Computed values

PBEsol gives Al$_3$P$_2$As [P$\bar{4}$m2] a minimum optical phonon frequency ω$_{min}$ at the Γ point (imaginary modes negative) of 70.79 1/cm, a mean electronic dielectric constant ε$_∞$ of 8.687, a mean phonon thermal conductivity κ$_{ph}$ at a temperature of 300 K of 37.60 W/mK, a κ$_{lat}$ ⊥ c at 300 K of 43.38 W/mK, a κ$_L$ along the c axis at 300 K of 26.04 W/mK and a mean phonon thermal conductivity κ$_{ph}$ at 300 K, excluding phonon-isotope scattering of 37.60 W/mK.
PBEsol gives SrGe$_2$ [R$\bar{3}$m] a volume per atom of 26 Å³ per atom. Measurements on SrGe2 (P-3m1) find a volume of 25.11 Å³/atom (diffraction).
MACE-MPA-0 (machine-learned potential) predicts that AgCu$_2$AsSe$_4$ [Pmn2$_1$] has a volume per atom of 24 Å³ per atom.
r²SCAN predicts that Cd$_3$Ir$_2$Ag [P4/mmm] has a lattice parameter along the a axis of 3.278 Å, a c-axis length of 9.566 Å, a volumetric mass density of 13.40 g/cm³ and a mean nearest-neighbour (NN) spacing of 2.791 Å.
PBEsol gives Mg$_3$Hg$_2$ZnS$_6$ [P3m1] a Debye temperature from elastic wave velocities of 239.5 K.
PBEsol predicts that AuCu$_2$Ag [Pmmm] has a formation energy of 0.0 eV per atom.
HSE06 gives Ba4CaSe5 [R-3m] (on the lattice of Ba4CaTe5) a minimum optical phonon frequency ω$_{min}$ at the Γ point (imaginary modes negative) of 25.73 1/cm.
HISS gives Sc$_3$As$_2$ [R$\bar{3}$m] (remark: without LO-TO splitting) a maximum zone-center phonon frequency (no LO-TO splitting) of 271 1/cm.
LDA gives GaPO$_4$ [I$\bar{4}$] (uniaxial strain ∥ [110]: +1.5%) a volume per atom of 15 Å³ per atom. Measurements on unstrained GaPO4 (P3121) find a volume of 12.74 Å³/atom (293 K, diffraction).
r²SCAN gives ScAlN$_2$ [P4/mmm] (+0.8% biaxial strain parallel to (001)) an out-of-plane strain normal to (001) of -0.536 %.
MACE-MPA-0 (machine-learned potential) gives Ag$_2$HgSiSTe$_3$ [Cm] a volume per atom of 31 Å³ per atom.
r²SCAN predicts that Ga2Al5P4Sb3 [R3m] has a lattice parameter along the a axis of 4.074 Å, a c-axis length of 70.17 Å, a volumetric mass density of 3.771 g/cm³, a mean nearest-neighbour (NN) spacing of 2.441 Å, a shortest Sb–X distance (X in the first shell) of 2.566 Å and a longest center-to-vertex distance in the Sb coordination polyhedron of 2.657 Å.
PET-OMAD-S (machine-learned potential) gives Cd3Hg2Se2Te3 [R3m] a bulk modulus of 43 GPa.
LDA gives Ba$_2$LuAsO$_6$ [Fm$\bar{3}$m] a CBM effective mass of 0.37 m_0.
PBEsol predicts that PdSi [P2$_1$3] (keeping the PdGa lattice) has a density of states within about 0.2 eV of the Fermi energy of 0.359 states/eV per atom.
rVV10 gives GaCl$_3$ [P$\bar{1}$] (remark: without LO-TO splitting) a maximum zone-center phonon frequency (no LO-TO splitting) of 424 1/cm.
r2SCAN+rVV10 gives In$_2$Ga$_2$P$_3$Sb [Cmm2] a m$_h$* (harmonic average over directions) of 0.126 m_0.
HSE06 gives AuIn2Sn2Sb [R-3m] a density of states within about 0.2 eV of the Fermi energy of 0.359 states/eV per atom.
SG4 gives NaRhS$_2$ [P$\bar{3}$m1] a volume per atom of 17 Å³ per atom.
PBEsol predicts that Hf$_2$PbSiO$_8$ [Cmm2] has a v$_t$ (polycrystal) of 3.381 km s⁻¹ and a Debye temperature from elastic wave velocities of 496.6 K.
r²SCAN gives Sc$_2$InGaN$_4$ [Cmmm] (remark: without LO-TO splitting) a maximum zone-center phonon frequency (no LO-TO splitting) of 647 1/cm.
r²SCAN gives Sr4ZnIn [P4/mmm] (-2.4% uniaxial strain along [001]) a calculated VBM–CBM gap of 0.0 eV.
PBEsol predicts that Rh$_2$Ni$_3$ [Immm] (-1% biaxial strain parallel to (100)) (remark: doubtful: two programs disagree under PBEsol) has a ⟨σ$_∥$⟩ (tension positive) of -3.274 GPa.
HSE06 predicts that MnPd$_2$Pb [Fm$\bar{3}$m] (+2.4% biaxial strain parallel to (001)) (remark: without LO-TO splitting) has a maximum zone-center phonon frequency (no LO-TO splitting) of 162 1/cm.
HSE06 gives LaAu$_5$ [F$\bar{4}$3m] a formation energy of -0.5 eV per atom.
PBEsol+D3(BJ) predicts that Li$_2$ZnGeTe$_4$ [I$\bar{4}$2m] (remark: doubtful: it includes the strain energy of another functional's geometry) has a formation energy of -0.4 eV per atom.
r²SCAN gives rhombohedral KNbO$_3$ (uniaxial strain ∥ [1$\bar{1}$00]: +0.5%) a volumetric mass density of 4.592 g/cm³ and a mean nearest-neighbour (NN) spacing of 2.064 Å. In the lab, unstrained KNbO3 (distorted perovskite, Amm2) shows a density of 4.62 g/cm³.
r²SCAN predicts that Mo$_2$RhNi [P4/mmm] has a volumetric mass density of 10.69 g/cm³, a mean nearest-neighbour (NN) spacing of 2.660 Å, a lattice parameter along the a axis of 3.761 Å, a c-axis length of 3.882 Å and a mean bond length between the Rh site and its 12 nearest neighbours of 2.688 Å.
HSE06 gives BaZn2SiGe [Imm2] a density of states within about 0.2 eV of the Fermi energy of 0.217 states/eV per atom.
HSE03+SOC gives rocksalt TaC [Fm$\bar{3}$m] (+1.6% biaxial strain parallel to (110)) a density of states within about 0.2 eV of the Fermi energy of 0.269 states/eV per atom, an average Fermi velocity of 11.12 10⁵ m/s and a ⟨σ$_∥$⟩ (tension positive) of 10.92 GPa.
WC gives B20 PtAl [P213] a calculated VBM–CBM gap of 0.0 eV. Experiment gives it a band gap of 0 eV (cubic chiral B20 (FeSi type), metallic, no gap).
PBEsol predicts that Li$_2$GeSSe$_2$ [Cmc2$_1$] (remark: without LO-TO splitting) has a maximum zone-center phonon frequency (no LO-TO splitting) of 349 1/cm.